Calculations on Au2 In1 Tb2 [P4/mbm] with r2SCAN meta-GGA yield an atomic volume of 23.4 Å³/atom.
With r2SCAN meta-GGA, we obtain for Au5 Ga1 Pd6 [Immm] an atomic volume of 16.0 Å³/atom.
With r2SCAN meta-GGA, we obtain for Cu3 Pd2 Sc4 [C2/m] an atomic volume of 16.8 Å³/atom.
With r2SCAN+rVV10, we obtain for Rb2GeP2 [Ibam] an atomic volume of 30.4 Å³/atom.
Calculations on Ba2 F2 Te2 Zn1 [P-4m2] with r2SCAN+rVV10 yield an atomic volume of 26.3 Å³/atom.
With r2SCAN meta-GGA, we obtain for Pd6 Sn1 Y2 [P-3m1] an atomic volume of 18.8 Å³/atom.
Calculations on Mo2 Nb3 Ta4 [P-1] with r2SCAN meta-GGA yield an atomic volume of 17.4 Å³/atom.
Calculations on Nb1 Ni2 Rh1 [P4/mmm] with r2SCAN meta-GGA yield an atomic volume of 12.9 Å³/atom.
With r2SCAN meta-GGA, we obtain for La2 Sc1 [C2/m] an atomic volume of 33.9 Å³/atom.
Calculations on Er1 Pt2 Sn1 [P6_3/mmc] with r2SCAN meta-GGA yield an atomic volume of 19.8 Å³/atom. When Er1 Pt2 Sn1 (P63/mmc) is measured, the volume is 19.58 Å³/atom (diffraction).
With r2SCAN meta-GGA, we obtain for Mg3Rh4Sb [R-3m] an atomic volume of 15.1 Å³/atom.
Calculations on B4 Cr1 W3 [Imm2] with r2SCAN meta-GGA yield an atomic volume of 10.0 Å³/atom.
With r2SCAN meta-GGA, we obtain for Sc2TiZn [P4/mmm] an atomic volume of 19.9 Å³/atom.
Calculations on Mn1 O6 Po1 Ra1 [P312] with r2SCAN meta-GGA yield an atomic volume of 16.0 Å³/atom.
Calculations on H6 Na1 Rb2 Rh1 [P-3m1] with r2SCAN meta-GGA yield an atomic volume of 17.8 Å³/atom.
Calculations on As1 Mg1 Pd2 [Cmcm] with r2SCAN meta-GGA yield an atomic volume of 16.4 Å³/atom.
Calculations on Ac1 Cs1 Mg1 S3 [P2_1/m] with r2SCAN+rVV10 yield an atomic volume of 33.9 Å³/atom.
Calculations on Ca1 Cu1 F4 [Pnc2] with r2SCAN+U yield an atomic volume of 12.5 Å³/atom. In the lab, Ca1 Cu1 F4 (I4/mcm) shows a volume of 12.43 Å³/atom (diffraction).
With r2SCAN meta-GGA, we obtain for Hf3Zr3AlSb2 [P-62m] an atomic volume of 21.8 Å³/atom.
Calculations on Ba3In5 [Cmcm] with r2SCAN meta-GGA yield an atomic volume of 34.8 Å³/atom.
Calculations on As1 I6 Mg1 Tl1 [P312] with r2SCAN+rVV10 yield an atomic volume of 39.3 Å³/atom.
With r2SCAN+rVV10, we obtain for Na2LiAsSe4 [I-4] an atomic volume of 25.1 Å³/atom.
With r2SCAN meta-GGA, we obtain for Ni15PdGe4 [P4/mmm] an atomic volume of 11.2 Å³/atom.
Calculations on In12 La4 Ni1 [Im-3m] with r2SCAN meta-GGA yield an atomic volume of 25.6 Å³/atom.
With r2SCAN meta-GGA, we obtain for Cu6 Ga1 Si1 [Pmm2] an atomic volume of 11.9 Å³/atom.
With r2SCAN meta-GGA, we obtain for Co4 Mo1 Ta1 [P-3m1] an atomic volume of 12.6 Å³/atom.
Calculations on Ca6MgAu2 [Immm] with r2SCAN meta-GGA yield an atomic volume of 31.8 Å³/atom.
With r2SCAN+rVV10, we obtain for Ge2 Pt1 Se2 Te2 [C2/m] an atomic volume of 25.3 Å³/atom.
Calculations on V3Mo3Ge2 [R32] with r2SCAN meta-GGA yield an atomic volume of 14.1 Å³/atom.
With r2SCAN meta-GGA, we obtain for Hf1 Li2 S6 Sc2 [C2/m] an atomic volume of 19.6 Å³/atom.
With r2SCAN meta-GGA, we obtain for As2 Ba1 Ni5 [Immm] an atomic volume of 15.5 Å³/atom.
Calculations on Ca2 In3 Zn2 [Cmcm] with r2SCAN meta-GGA yield an atomic volume of 24.7 Å³/atom.